CdAs2O6 (P-31m): calculated and measured properties

### Lattice constant a
| source | value | notes |
|---|---|---|
| PBEsol | 4.88 Å | calculated |
| r2SCAN | 4.853 Å | calculated |
| PBE | 4.928 Å | calculated |
| lab | 4.83 Å | PbSb2O6 type |
| lab | 4.827 Å | 293 K, diffraction |

### Lattice constant c
| source | value | notes |
|---|---|---|
| PBE | 4.985 Å | calculated |
| PBEsol | 4.889 Å | calculated |
| r2SCAN | 4.913 Å | calculated |
| lab | 4.866 Å | 293 K, diffraction |
| lab | 4.87 Å | PbSb2O6 type |

### Volume
| source | value | notes |
|---|---|---|
| PBEsol | 11.2 Å³/atom | calculated |
| vdW-DF | 12.28 Å³/atom | calculated |
| PET-MAD-S 1.6 (machine-learned potential) | 11.07 Å³/atom | calculated |
| HSE06 | 11.06 Å³/atom | calculated |
| r2SCAN+rVV10 | 10.96 Å³/atom | calculated |
| r2SCAN-L | 11.29 Å³/atom | calculated |
| PET-MAD-S 1.6+D3(BJ) (machine-learned potential) | 10.95 Å³/atom | calculated |
| RPBE | 12.18 Å³/atom | calculated |
| PET-OMat-S (machine-learned potential) | 11.64 Å³/atom | calculated |
| SevenNet-l3i5+D3(BJ) (machine-learned potential) | 11.34 Å³/atom | calculated |
| PBE | 11.65 Å³/atom | calculated |
| r2SCAN | 11.08 Å³/atom | calculated |
| r2SCANh | 10.96 Å³/atom | calculated |
| LDA | 10.92 Å³/atom | calculated |
| lab | 10.91 Å³/atom | 293 K, diffraction |